First-principles data

Compound & Space group & System & measured & Theory & Remark & Result \\
\hline
copper diphosphide & P2$_1$/c & at the r2SCAN geometry & band gap 1.55 eV (optical absorption edge at room temperature) & an optimally tuned hybrid with spin-orbit coupling & - & calculated band gap 1.38 eV \\
bismuth germanate & I$\bar{4}$3d & - & static permittivity 16 (eulytine, single crystal) & revPBE+D3 & - & static k value 17.3 \\
Nowotny–Juza lithium zinc nitride & - & at the r2SCAN geometry & band gap 1.91 eV (at an unstated temperature) & G0W0@r2SCAN & - & calculated smallest valence-to-conduction band separation at the same k-point 2.00 eV \\
lawsonite (CaAl$_2$Si$_2$O$_7$(OH)$_2$·H$_2$O) & Cmcm & - & formation enthalpy -4879.1 kJ/mol for CaAl2Si2O7(OH)2(H2O), or -2.6615 eV/atom (lawsonite, single crystal) & DFT (r2SCAN) & - & ΔH$_f$ -2.56 eV per atom \\
zinc-blende gallium phosphide & F$\bar{4}$3m & - & band gap 2.27 eV (zincblende, 300 K, indirect) & DFT (PBE) & - & calculated band gap 1.56 eV \\
Ni3Sn-type Mg$_3$Cd & - & - & - & OFR2 & - & mean atomic volume 20.8 Å³ per atom \\
SrMg$_3$SiN$_4$ & I4$_1$/a & - & - & r2SCAN+rVV10 & - & ΔH$_f$ -1.24 eV per atom \\
CsCl-type TlBr & Pm-3m & - & zone-centre TO phonon 43 cm⁻¹ (table mostly at 300 K) & HSE06+D3 & - & ω$_{TO}$(Γ) 44.3 cm⁻¹ \\
alpha-As2Te3 & C2/m & - & bulk modulus 24 GPa (powder, high-pressure X-ray diffraction) & r2SCAN, Reuss's bound, as under hydrostatic pressure & - & compression modulus 15 GPa \\
normal spinel magnesium aluminate & - & - & C44 155 GPa (single crystal, 295 K, Brillouin scattering) & vdW-DF3-opt2 & - & elastic stiffness coefficient c$_{33}$ 266 GPa; elastic stiffness coefficient c$_{44}$ 144 GPa; elastic stiffness coefficient c$_{66}$ 144 GPa \\
CaMgSi & Pnma & - & - & RPBE & - & ΔH$_f$ -0.42 eV per atom \\
2H-MoSe2 & P63/mmc & - & bulk modulus 45.7 GPa & HSEsol & - & compression modulus 40 GPa \\
CsCl-type LuPd & Pm$\bar{3}$m & - & a = 3.422 Å (diffraction) & hybrid DFT (HSE06) & - & unit cell dimension a 3.442 angstrom \\
CaZn$_2$P$_2$ & P$\bar{3}$m1 & at the r2SCAN geometry & - & LC-ωPBE & - & calculated smallest valence-to-conduction band separation at the same k-point 6.27 eV \\
tetratitanium heptoxide & P$\bar{1}$ & - & - & r2SCAN+D3 & - & Ti spin magnetic moment m$_s$ 0.36 μ_B \\
rhombohedral potassium iodate & R3m & - & KIO3 (P1): refractive index 1.8317 (at 589 nm, middle principal value) & r2SCAN0 & of the electrons alone, at long wavelengths & index of refraction 1.74; birefringence Δn 0.127 \\